We ran r²SCAN+SOC on Pd₂ZrMg in P6₃/mmc and found that its average volume per atom is 17.9 Å^3/atom. When PdPt₂Co₈Mn in Amm2 is calculated with MACE-MPA-0 (machine-learned potential), the average volume per atom is 12.5 Å^3/atom. We ran HSE06+D3 on C₂₂H₂₄S₂ in P-1 (pressurized to 2 GPa) and found that its average volume per atom is 8.3 Å^3/atom. Experiment gives C22H24S2 (P-1) at ambient pressure a volume of 9.79 Å³/atom (300 K, diffraction). We ran MACE-MPA-0 (machine-learned potential) on TiPdSi2 in P4/mmm (-1% biaxial strain in the (001) plane) and found that its average volume per atom is 13.9 Å^3/atom. When AlGa₆PSb₆ in Imm2 is calculated with PET-OMat-S (machine-learned potential), the average volume per atom is 28.5 Å^3/atom. When Pd6AgAl2 in Fmmm is calculated with PBEsol, the average volume per atom is 14.5 Å^3/atom. When Pd₅TaSi in P4/mmm is calculated with PBEsol, the average volume per atom is 15.0 Å^3/atom. We ran MACE-MPA-0 (machine-learned potential) on InNi₄Pt in P-6m2 and found that its average volume per atom is 13.4 Å^3/atom. When tetragonal V₂ZnO₄ (+1% equibiaxial strain in (100)) is calculated with PBEsol, the average volume per atom is 10.4 Å^3/atom. When unstrained V2ZnO4 (Fd-3m) is measured, the volume is 10.62 Å³/atom (diffraction). When Co3PtCu2 in Amm2 is calculated with EAM (force field), the average volume per atom is 11.6 Å^3/atom. We ran r²SCAN+D3(BJ) on Hf₂ScAs in Cmcm and found that its average volume per atom is 20.2 Å^3/atom. When SiGeS₄ in I-4 is calculated with SevenNet-l3i5 (machine-learned potential), the average volume per atom is 24.3 Å^3/atom. We ran vdW-DF-cx on Cu₃LiNaKP₂ in R3m and found that its average volume per atom is 18.3 Å^3/atom. When AlGaSe₃ in Cmc2₁ is calculated with rev-vdW-DF2, the average volume per atom is 23.6 Å^3/atom. When AlPtYGe in Cmcm is calculated with SevenNet-l3i5 (machine-learned potential) (remark: doubtful: it relaxed to a cell whose proportions differ from the given one's by over 8%), the average volume per atom is 19.7 Å^3/atom. We ran r²SCAN on CuMg₃Ba₄ in P4/mmm and found that its average volume per atom is 38.8 Å^3/atom.